Calculated properties

MgCuW₂O₈ in P2 by DFT-PBEsol → ΔEf -2.1 eV per atom
BN in P-6m2, -1.6% biaxial strain in the (0001) plane by DFT (LDA) → calculated smallest direct gap 4.391 eV; vs experimental value: BN (hexagonal (h-BN), P63/mmc): smallest direct gap 6.45 eV (film, doped, 300 K, photocurrent excitation spectroscopy)
Au₂Ag₃In₅Sn₂ in Cm by revPBE → density of states N(E) averaged over approximately EF ± 0.4 eV 0.363 states/eV per atom
InB5As6 in Amm2, at 3 GPa by RPBE → density of states N(E) averaged over approximately EF ± 0.4 eV 0.112 states/eV per atom